DFT results

La2Sc2Si3 [No. 187] was studied in PBEsol, where its mean atomic volume equals 28.1 A^3/atom. Fe3Co8Pd [No. 10] (-2% biaxial strain in the (010) plane) was studied in PET-OMat-S (machine-learned potential), where its mean atomic volume equals 11.3 A^3/atom. Within SevenNet-l3i5 (machine-learned potential), TaNb5Mo6Al4 [No. 5] is found to have a mean atomic volume of 16.5 A^3/atom. As measured, Si (Fd-3m) has a volume of 20.02 Å³/atom (298 K, diffraction). Si was studied in LDA, where its mean atomic volume equals 19.8 A^3/atom. Zn3InScO6 [R3m] was studied in PET-OMAD-S (machine-learned potential), where its mean atomic volume equals 12.5 A^3/atom. In the lab, RuAs2 (Pnnm) shows a volume of 16.61 Å³/atom (diffraction). marcasite-type RuAs2 [No. 58] was studied in r2SCAN, where its mean atomic volume equals 16.9 A^3/atom. Na2SnPbI6 [No. 83] was studied in optB88-vdW, where its mean atomic volume equals 46.3 A^3/atom. Within PBE, Na3PtO2 [P42/mnm] is found to have a mean atomic volume of 17.2 A^3/atom. Within optB88-vdW, NbWS2Se2 [No. 187] (-1% biaxial strain in the (0001) plane) is found to have a mean atomic volume of 20.1 A^3/atom. InGaSeTe [No. 187] (+3.6% uniaxial strain along [11-20]) was studied in PBE+D3, where its mean atomic volume equals 31.4 A^3/atom. Within LAK, HfTiB4 [No. 191] (+2.4% uniaxial strain along [0001]) is found to have a mean atomic volume of 9.5 A^3/atom. Within PBEsol+D3(BJ), AuAlTeSe [No. 25] is found to have a mean atomic volume of 22.3 A^3/atom. Within SevenNet-l3i5 (machine-learned potential), Si2CO6 [No. 5] is found to have a mean atomic volume of 10.8 A^3/atom. Within PBEsol, TaNb3As2P2 [No. 25] (+1.2% uniaxial strain along [001]) is found to have a mean atomic volume of 16.4 A^3/atom. CuBO2 [No. 122] was studied in MACE-MPA-0 (machine-learned potential), where its mean atomic volume equals 8.5 A^3/atom. Within MACE-MPA-0 (machine-learned potential), ScGa2AlO6 [No. 8] is found to have a mean atomic volume of 11.3 A^3/atom. Experiment gives unstrained NiSi3P4 (I-42m) a volume of 17.22 Å³/atom (diffraction). NiSi3P4 [No. 121] (+1.5% uniaxial strain along [110]) was studied in LDA, where its mean atomic volume equals 17.2 A^3/atom. Cs2SnGeI6 [No. 83] was studied in MACE-MPA-0 (machine-learned potential), where its mean atomic volume equals 46.4 A^3/atom. InGaSbAs3 [No. 156] was studied in PBE, where its mean atomic volume equals 28.7 A^3/atom. Within PET-OMat-S (machine-learned potential), TaNb4N5 [No. 187] (+1% biaxial strain in the (0001) plane) is found to have a mean atomic volume of 11.3 A^3/atom. WMoSe4 [Pmmn] (-4.5% uniaxial strain along [001]) was studied in PET-OMAD-S+D3(BJ) (machine-learned potential), where its mean atomic volume equals 18.3 A^3/atom. CuPt-ordered InGaP2 was studied in PET-MAD-S 1.6 (machine-learned potential), where its mean atomic volume equals 23.0 A^3/atom. Within PBE, InSc2GaN4 [I-4m2] is found to have a mean atomic volume of 11.6 A^3/atom. Within PBEsol, IrPtGeSi [No. 11] (-4.5% uniaxial strain along [010]) is found to have a mean atomic volume of 14.9 A^3/atom. Within r2SCAN+D4, Sb4S3Te3 [No. 12] is found to have a mean atomic volume of 29.5 A^3/atom. When InSb (F-43m) is measured, the volume is 33.98 Å³/atom (diffraction). Within PBEsol, wurtzite InSb (started as wurtzite) is found to have a mean atomic volume of 34.7 A^3/atom. In experiments on unstrained KMgSb (P4/nmm), the volume is 31.65 Å³/atom (diffraction). KMgSb [No. 129] (-4.5% biaxial strain in the (110) plane) was studied in r2SCAN+D4, where its mean atomic volume equals 29.5 A^3/atom. Within PET-OMat-S (machine-learned potential), Mg14CuFeO16 [P4/mmm] is found to have a mean atomic volume of 9.7 A^3/atom. Within LDA, Pb4C3Ge [R3m] is found to have a mean atomic volume of 21.4 A^3/atom. Within PET-MAD-S 1.6 (machine-learned potential), HfTiO4 [No. 47] is found to have a mean atomic volume of 11.5 A^3/atom. Hg6ZnSeTe6 [No. 160] was studied in PBEsol, where its mean atomic volume equals 32.8 A^3/atom. In experiments on Cu (Fm-3m) at ambient pressure, the volume is 11.81 Å³/atom (diffraction). Cu (at 12 GPa) was studied in LDA, where its mean atomic volume equals 10.4 A^3/atom.